DFT results

r2SCAN meta-GGA run on triclinic Be8Na6O11 [#2] finished: rms displacement u_rms of O along [100] at T = 298 K = 0.106 angstrom, root mean square displacement (RMSD) of O along the crystallographic b axis at 298 K = 0.084 angstrom, square root of the c-axis mean-square displacement (MSD) of O at 298 K = 0.110 angstrom
HSE06 with spin–orbit coupling run on orthorhombic AuLaO3Sr [#63], p-type transport finished: Seebeck coefficient S at T = 600 K and doping concentration 1e+18 cm⁻³ = 746 μV K⁻¹, Seebeck coefficient S at T = 600 K and doping concentration 1e+19 cm⁻³ = 548 μV K⁻¹, Seebeck coefficient S at T = 600 K and doping concentration 1e+20 cm⁻³ = 351 μV K⁻¹, Seebeck coefficient S at T = 600 K and doping concentration 1e+21 cm⁻³ = 163 μV K⁻¹
r2SCAN with spin–orbit coupling run on HgSbAs [R3m], electrons (remark: The undoped crystal's own electrons and holes change the coefficient by 10 μV/K or more up to 10²¹ per cm³ at 300 K, up to 10²¹ at 600 K and up to 10²¹ at 900 K, and the second set's often at heavier doping and lower temperature too. Those values hang on the overlap, and on giving electrons and holes the same relaxation time. r2SCAN can close a real gap. HSE06 gives these bands no gap) finished: (S²σ/τ)_max at room temperature = 9.0 ×10¹⁰ W/(m K² s), (S²σ/τ)_max at T = 600 K = 31 ×10¹⁰ W/(m K² s), (S²σ/τ)_max at T = 900 K = 54 ×10¹⁰ W/(m K² s)
r2SCAN meta-GGA run on trigonal AsGaO6Sn [#163] finished: root-mean-square displacement of Ga along one axis at 298 K = 0.059 angstrom, root-mean-square displacement of Sn along one axis at 298 K = 0.051 angstrom, root-mean-square displacement of As along one axis at 298 K = 0.050 angstrom, root-mean-square displacement of O along one axis at 298 K = 0.065 angstrom
r2SCAN+U run on FeCr2O4 [I41/amd], at 300 K finished: 50% quantile of the κL-weighted phonon frequency distribution for a 100 nm grain size = 125 cm⁻¹, 90% quantile of the κL-weighted phonon frequency distribution for a 100 nm grain size = 303 cm⁻¹
r2SCAN+rVV10 run on orthorhombic Ba6OP3 [#36] finished: cell volume per atom = 36.1 Å3/atom
r2SCAN with spin–orbit coupling run on monoclinic Ga2Mg2N4Sr [#8], electrons as charge carriers finished: Seebeck coefficient S at T = 600 K and doping concentration 1e+18 cm⁻³ = -394 μV K⁻¹, Seebeck coefficient S at T = 600 K and doping concentration 1e+19 cm⁻³ = -205 μV K⁻¹, Seebeck coefficient S at T = 600 K and doping concentration 1e+20 cm⁻³ = -67 μV K⁻¹
r2SCAN+rVV10 run on monoclinic ClInS4Sb2 [#12] finished: calculated bandgap energy = 1.77 eV; vs measured: band gap 1.8 eV (UV-vis diffuse reflectance)